SnRh2Ba (space group R-3m), +0.75% [0001] uniaxial strain | DFT (LDA) | theoretical band gap 0.00 eV
pyrite-type NiS2 (space group Pa-3) | PET-OMAD-S (machine-learned potential) (remark: without LO-TO splitting) | highest Γ-point phonon frequency 387 cm⁻¹ [expt.: highest zone-centre phonon 490 cm⁻¹ (Raman)]
Ga5N4Sb (space group Imm2), constrained to the Ga5N4As lattice | hybrid DFT (HSE06) | average DOS within approximately ±0.2 eV of the Fermi level 0.071 states/eV per atom
RhNb2Ta3 (space group P4/mmm) | DFT (r2SCAN) | ρλ product along [001] 16.26 10⁻¹⁶ Ω m²
RbBC (space group P63/mmc) | hybrid DFT (HSE06) | volumetric mass density 4.726 g/cm^3 | mean nearest-neighbour (NN) spacing 2.090 Å | lattice parameter along the a axis 2.910 Å | unit cell dimension c 10.38 Å | avg. NN distance at the Rb site (18 neighbors) 3.030 Å
lanthanum bromide (space group Cmcm) | HSE06+D3(BJ) | volume 29.4 Å^3/atom [expt.: LaBr3 (P63/m): volume 30.98 Å³/atom (diffraction)]
YNi4Si (space group Cmmm) | HISS | average DOS within approximately ±0.2 eV of the Fermi level 0.390 states/eV per atom
Rh7Ti (space group Fm-3m) | MS-B86bl | volume 13.8 Å^3/atom
ScBSe3 (space group R-3c) | PET-MAD-S 1.6 (machine-learned potential) | volume 22.5 Å^3/atom
molybdenum diselenide (space group P6_3mc) | DFT (LDA) | lowest optical-branch frequency at the BZ center (negative for an imaginary mode) 31.40 cm⁻¹
In3GaSbAs3 (space group Amm2) | hybrid DFT (HSE06) | volume 28.6 Å^3/atom
BaAgIBr2 (space group C2/m) | DFT (r2SCAN) | ε(0) 8.1